Simulation summary

Y2RuCo [Fm-3m], (110) surface, 7.1 Å film by HSE12s => net spin moment 0.5 μB per atom
Ga₂Au₃Y(1 0 0) surface [C2/m], 15.2 Å thick film by PBEsol => workfunction 4.5 eV
Rb2SrSn2Se4 [C2/m], (010) surface, 4.2 Å film by PBEsol => electron affinity χ 3.3 eV
IrSr₆Ba₈ [R3̄] by r2SCAN+D3(BJ)-ATM => ΔE_f -0.1 eV atom⁻¹
AgYTe₂O₈ [I4̄], substitutional niobium impurity at the tellurium site (Nb(Te)) (site 1 of 2), 1/8 substitution by r2SCAN+D3(BJ)-ATM => M_tot per cell 1 μB, largest local magnetic moment (spin contribution) 0.176 μB
ScTiSi [P4/nmm] by PBEsol => average volume per atom 18 Å^3/atom
Ta4W5 [I4/mmm], (101) surface, 9.1 Å film by r2SCAN => mean nearest-neighbor separation 2.648 Å, separation of the film's two opposite outermost atomic planes 7.849 Å, smallest interatomic separation 2.581 Å
Au₃Ag₅Hf₂ [Amm2] by r2SCAN => ΔE_f -0.1 eV atom⁻¹
SrMgZn2F8 [Cmmm], (010) surface, 7.0 Å film by vdW-DF3-opt1 (remark: doubtful: it includes the strain energy of another functional's geometry) => E_surf 0.5 J/m2
ordered In₀.₄Ga₀.₆P₀.₂Sb₀.₈ [Cm], neutral indium vacancy (V(In)) (site 1 of 2), periodic cell with 30 atoms by SCAN+rVV10 => calculated occupied-unoccupied gap 0.000 eV
CsHBr₂ [I4/mcm] by SCAN => electron effective mass 0.38 m_e
BiUTe [P4/nmm] by PBEsol => net spin moment 0.9 μB per atom [lab value: saturation moment per atom = 0.7333 μB (single crystal, along c, 2 K, VSM magnetisation against field)]
Ti₂ScKO₆ [C2/c] by HSE06 => average volume per atom 16 Å^3/atom
Al₂RhZr₆ [P6̄2m], substitutional mercury impurity at the aluminum site (Hg(Al)), 1/6 substitution by mBEEF (remark: doubtful: it includes the strain energy of another functional's geometry) => energy of substitution 0.5 eV
V2Pd [Fd-3m], neutral V vacancy, 24-atom cell by LDA (remark: doubtful: the average over energy may be far from the value at the Fermi level itself, and can even change the other way) => DOS near E_F (about ±0.4 eV) 1.033 states/eV per atom
ZnCd₂S₂Se [P3m1], neutral selenium vacancy (V(Se)), 24-atom supercell, elemental reference states by LDA (remark: doubtful: it includes the strain energy of another functional's geometry) => formation energy 2.6 eV
Ni₂ScLaSi₂(112̄0) surface [P3̄m1], 8.2 Å thick film by PBEsol => DOS near E_F (about ±0.2 eV) 0.663 states/eV per atom
Ba₂CN₂Br₂ [C2/m], neutral barium vacancy (V(Ba)), periodic cell with 28 atoms by r2SCAN+rVV10 => M_tot per cell 2 μB, largest local magnetic moment (spin contribution) 0.238 μB
CuPtZr₄ [I422] by EAM (force field) (remark: without LO-TO splitting) => highest optical phonon frequency at Γ 226 cm-1
SnGeBi₂Se₅ [Cm] by HSE06 => ΔE_f -0.3 eV atom⁻¹
IrCoRh₂Mn₂Si₂ [P4̄m2] by optPBE-vdW (remark: doubtful: it includes the strain energy of another functional's geometry) => excess enthalpy over a mechanical mixture of F4̄3m MnRhCoSi and F4̄3m MnRhIrSi 2.034 meV atom⁻¹
MnCr₃Hf₂ [R3̄m], neutral chromium vacancy (V(Cr)), 24-atom supercell, elemental reference states by SCAN+rVV10 (remark: doubtful: it includes the strain energy of another functional's geometry) => formation energy 3.4 eV
Sn₂In₃NiY₃(101̄0) surface [P6̄2m], 6.5 Å thick film by r2SCAN => E_surf 0.8 J/m2
ordered Ba₂.₅Sr₁.₅CaZn [Imm2] by r2SCAN => bulk modulus 13 GPa
Cu2InAlO4 [Imm2], Ge substituting for Al, 1 in 4 by PET-OMat-S (machine-learned potential) => energy of substitution 4.5 eV
In₄AuBa₂Ge₃ [P4̄m2] by rev-vdW-DF2 => ΔE_f -0.4 eV atom⁻¹
Al₇Co₅Pt₂ [P2/m] by SevenNet-l3i5 (machine-learned potential) => bulk modulus 193 GPa
SrPtZn [Pnma], (010) surface, 6.7 Å film by PBEsol => E_surf 1.0 J/m2
ScZr9In2 [P4/mmm], neutral Zr vacancy (site 3 of 4), 24-atom cell by LDA => DOS near E_F (about ±0.4 eV) 1.160 states/eV per atom
Y3Ru2Ni [P4/mmm], neutral Y vacancy (14-fold site), 24-atom cell by r2SCAN => average outward breathing displacement of the defect's nearest neighbours -0.013 Å, maximum displacement of a host atom from its unrelaxed position 0.288 Å
Pb8SSe3Te4 [R-3m], Bi substituting for Te (site 1 of 2), 1 in 8 by r2SCAN => lattice parameter a 8.931 Å, c-axis lattice parameter 21.93 Å, mean distance between the dopant and its 6 nearest neighbours 3.212 Å, atomic volume change ΔΩ/Ω_0 -0.352 %
Rb2Li2ZrTe4 [C2], neutral Te vacancy, 36-atom cell, from the pure elements by TPSS (remark: doubtful: it includes the strain energy of another functional's geometry) => formation energy 3.6 eV